Calculated properties

According to revPBE, cubic ZrO2 (Fm-3m) has a calculated band gap of 3.30 eV. Measurements on it find a band gap of 5.8 eV (cubic fluorite, indirect). According to PBEsol, monoclinic Li$_4$GeCO$_6$ (No. 5) (at a pressure of 8 GPa) has a volume of 8.8 Å³ per atom. At the PBE level, Mn3S2Te (P3m1) (remark: not the ground state) shows a net magnetic moment of 2.43 μB per atom. At the PBE level, orthorhombic BaSrHfZrO$_6$ (No. 47) (remark: without LO-TO splitting) shows a highest zone-center phonon frequency of 777 cm⁻¹. According to HSE06@PBE, rhombohedral calcium carbodiimide (No. 166) has a calculated smallest direct gap of 5.531 eV. According to PBE, rhombohedral TaCrC$_2$ (No. 166) has a net magnetic moment of 0.40 μB per atom. At the LDA level, Ti2CoAl (P4/mmm) (remark: doubtful: it includes the strain energy of another functional's geometry) shows a formation energy of -0.37 eV per atom. According to optB88-vdW, tetragonal MnCoAl$_2$ (No. 123) (ε$_{biax}$ = -1.2% in the (110) plane) has a net magnetic moment of 0.35 μB per atom. According to MACE-MPA-0 (machine-learned potential), a sheet of niobium(IV) selenide (in-plane uniaxial ε = +1.5%, ⊥ shortest lattice translation, other dimensions kept constant) (remark: without LO-TO splitting) has a highest zone-center phonon frequency of 288 cm⁻¹. At the SCAN level, Pb2ZrTiO6 (P4mm) (-1% uniaxial strain along [110]) (remark: doubtful) shows a mean electron effective mass of 0.90 electron masses. At the PBE level, rhombohedral SrFe$_2$ZrO$_6$ (No. 155) shows a formation energy of -2.12 eV per atom. According to SCAN, monoclinic ordered In$_{0.25}$Ga$_{0.75}$N (No. 6) (uniaxial strain ∥ [010]: +1%) has a mean electron effective mass of 0.13 electron masses. At the PBEsol level, ZrZn3 (Pm-3m) (remark: without LO-TO splitting) shows a highest zone-center phonon frequency of 224 cm⁻¹. At the PBEsol level, tetragonal Mo$_3$Re (No. 123) shows a density of states within about 0.2 eV of the Fermi level of 0.826 states/eV per atom and a mean Fermi velocity of 5.367 10⁵ m/s. According to HSE06+D3(BJ), a sheet of Sn$_2$Pb$_2$P$_2$IBr has a calculated band gap of 1.24 eV. At the PBEsol level, monoclinic Sn$_2$Cu$_5$Te$_7$ (No. 5) (uniaxial strain ∥ [001]: -2%) shows a longest distance from Cu to its first shell of neighbours of 2.539 Å and a mean transverse strain of 0.764 %. According to r2SCAN, h-TiAl$_2$ (uniaxial strain ∥ [010]: +2%) has a volume of 15.9 Å³ per atom. In the lab, unstrained TiAl2 (Cmmm) shows a volume of 16.09 Å³/atom (diffraction). At the PBE level, orthorhombic TiV$_2$NbO$_8$ (No. 47) (uniaxial strain ∥ [100]: -0.8%) shows a net magnetic moment of 0.23 μB per atom. At the optB88-vdW level, orthorhombic CuInClBr (No. 38) (remark: doubtful) shows a mean electron effective mass of 0.39 electron masses. According to r2SCAN, trigonal Nb$_4$CN$_3$ (No. 156) (P3m1 configuration, 25% heteroatomic pairs) has a density of states within about 0.4 eV of the Fermi level of 0.391 states/eV per atom and an energy relative to the P-6m2 order of -32.52 meV/atom. According to r2SCAN, monoclinic Ge$_2$Sn$_3$SiN$_8$ (No. 6) (ε$_{biax}$ = +1.5% in the (100) plane) has a volume of 14.3 Å³ per atom. According to LDA+U, triclinic CuMnO$_2$ (No. 2) (at a pressure of 10 GPa) has a calculated band gap of 0.80 eV. According to PBE+D3(BJ), NaGaSeTe (P-6m2) (remark: doubtful) has a volume of 29.5 Å³ per atom. At the GLLB-SC level, rhombohedral RbO$_3$Br (No. 160) shows a calculated band gap of 6.35 eV.